Calculated properties

| compound | symmetry | case | functional | remark | result | experiment |
|---|---|---|---|---|---|---|
| monoclinic MnCoO4 | P2_1 | - | r²SCAN+D3(BJ) | - | net spin moment 0.7 μB per atom | - |
| orthorhombic Cs2Na2HfSe4 | C222 | - | r2SCAN meta-GGA | - | hole effective mass (harmonic mean over directions) 1.423 m_0 | - |
| trigonal RbLiGeF6 | P312 | - | GGA-PBEsol | - | average volume per atom 16 A^3/atom | - |
| beta-Be3N2 | - | -1.5% isotropic strain within the (0001) plane | optB88-vdW | - | average volume per atom 7 A^3/atom | unstrained Be3N2 (Ia-3): volume 6.75 Å³/atom (diffraction) |
| rhombohedral CAtN | R3m | - | HSE06+D3 | - | calculated energy gap 5.1 eV | - |
| hexagonal Cr3AlN2 | P6_3/mmc | - | r2SCAN meta-GGA | - | near-Fermi-level density of states (DOS, window half-width ≈ 0.4 eV) 0.419 states/eV per atom; spin polarization around the Fermi energy 6.09 %; G_VRH 131.1 GPa; Young's modulus (Voigt–Reuss–Hill average) 316.5 GPa; second-order elastic constant C11 360.9 GPa; second-order elastic constant C12 90.32 GPa | - |
| Nd2MnO4 | I4/mmm | - | PBEsol+SOC | doubtful: the average over energy may be far from the value at the Fermi level itself, and can even change the other way | near-Fermi-level density of states (DOS, window half-width ≈ 0.2 eV) 1.543 states/eV per atom | - |
| tetragonal FeCo2Sn | P4/mmm | - | rMS-RPBEl | - | near-Fermi-level density of states (DOS, window half-width ≈ 0.2 eV) 0.399 states/eV per atom; mean Fermi velocity ⟨vF⟩ 4.667 10⁵ m/s; spin polarization around the Fermi energy -8.33 %; maximum site-projected spin moment 2.959 μB | - |